YAH (yttrium monoaluminate) by DFT (r2SCAN) => calculated Eg (direct) 4.706 eV
ordered W₀.₅Mo₀.₅S₀.₇₅Te₁.₂₅ in Pm, -1.5% uniaxial strain parallel to [100] by HSE06@PBE => calculated Eg (direct) 1.383 eV
Pb₂ZrSnO₆ in P4mm, (110)-plane biaxial strain: -1% by DFT (PBE) => calculated Eg (direct) 2.505 eV
LuSH in P4/nmm by hybrid DFT (HSE06) => calculated Eg (direct) 1.253 eV
α-beryllium dichloride by DFT-LDA => calculated Eg (direct) 6.353 eV
GaAlN2 in P3m1, -1% biaxial strain in the (0001) plane by MS2 => calculated Eg (direct) 2.658 eV
ScCu2InO4 in C2/m, +3% biaxial strain in the (010) plane, other dimensions held by DFT (PBEsol) => calculated Eg (direct) 0.968 eV
Nb₂O₅ (niobia) in Pbam by r2SCAN0 => calculated Eg (direct) 4.905 eV; vs experiment: Nb2O5 (orthorhombic, Pbam): band gap = 3.5 eV
monoclinic lithium metazirconate in C2/c, (001)-plane biaxial strain: +1.5% by HSE06@PBE => calculated Eg (direct) 5.841 eV; vs experiment: unstrained Li2ZrO3 (C2/c): smallest direct gap = 5.5 eV (powder, UV-vis diffuse reflectance)
HfTiSn3S5Se5 in P3m1, -2.25% biaxial strain in the (0001) plane, other dimensions held by PBE0 => calculated Eg (direct) 1.265 eV
BiGe₂SbS₅, ultrathin sheet, in-plane εxx = εyy = +0.75% by DFT (PBE) => calculated Eg (direct) 0.837 eV
cubic barium dichloride in Fm3̄m, +1.5% strain along the [001] axis, no transverse cell relaxation by GW (G0W0 from PBE) => calculated Eg (direct) 7.901 eV
Bi₂InSbTe₆, ultrathin sheet by DFT (PBEsol) => calculated Eg (direct) 0.856 eV
MgScSe₂I in P2/m by GW (G0W0 from PBE) => calculated Eg (direct) 2.488 eV
ordered Ba₀.₅Ca₀.₅HfO₃ in Pmm2 by DFT (r2SCAN) => calculated Eg (direct) 4.513 eV
TiO₂ (titania) in P4₂/nmc, lattice parameters set to HfO₂ values by GW (G0W0 from LDA) => calculated Eg (direct) 3.255 eV; vs experiment: unstrained TiO2 (anatase, I41/amd): smallest direct gap = 3.5 eV